DFT results

crystal; symmetry; case; theory; remark; result; experiment
rhombohedral HfS2; R-3m; -; r2SCAN+D3(BJ); without LO-TO splitting; top optical phonon 338 cm⁻¹; HfS2 (P-3m1): highest zone-centre phonon 336 cm⁻¹ (single crystal, Raman scattering)
BaPd2Sn2; C2/m; -; r²SCAN; -; "density of states within about 0.2 eV of the Fermi level 0.523 states/eV per atom; Drude plasma energy (mean over directions) 4.319 eV; resistivity times mean free path, ρλ (mean over directions) 17.22 10⁻¹⁶ Ω m²"; -
tetragonal GaNiPt2; P4/mmm; -; GGA-PBEsol; without LO-TO splitting; top optical phonon 234 cm⁻¹; -
CuAu-type In0.5Ga0.5As; -; -; PET-OMAD-S (machine-learned potential); -; volume 25.4 Å³ per atom; -
orthorhombic Pd8CuCo; Cmmm; 3 GPa; r²SCAN; without LO-TO splitting; top optical phonon 245 cm⁻¹; -
monoclinic AlAgRbF6; C2; -; GGA-PBEsol; without LO-TO splitting; top optical phonon 603 cm⁻¹; -
monoclinic CaLi2I4; C2/m; -; r2SCAN+D3(BJ)-ATM; -; "lowest optical phonon at the zone centre (negative if imaginary) 36.87 cm⁻¹; mean electronic relative permittivity 3.324; long-wavelength refractive index (mean over directions) 1.823"; -
monoclinic AuKCs3I2Cl; Pm; -; HSE06; -; calculated smallest direct gap 4.075 eV; -
tetragonal Bi3O4Cl; P4/mmm; -; r2SCAN+D4; -; "lowest optical phonon at the zone centre (negative if imaginary) 55.13 cm⁻¹; mean electronic relative permittivity 5.713; long-wavelength refractive index (mean over directions) 2.390"; -
tetragonal ordered Zn2Sn0.5Si0.5O4; I-4; -; r2SCAN+D3(BJ)-ATM; -; static permittivity 11.7; -
tetragonal Co2Ti2Dy; I4/mmm; uniaxially strained by +1.5% along [100]; GGA-PBEsol; -; mean transverse strain -0.494 %; -
rhombohedral Ag3Cs3As2; R-3m; cell parameters taken from Cs3Ag3P2; GGA-PBEsol; -; "lowest optical phonon at the zone centre (negative if imaginary) 45.65 cm⁻¹; mean electronic relative permittivity 7.808; long-wavelength refractive index (mean over directions) 2.794"; -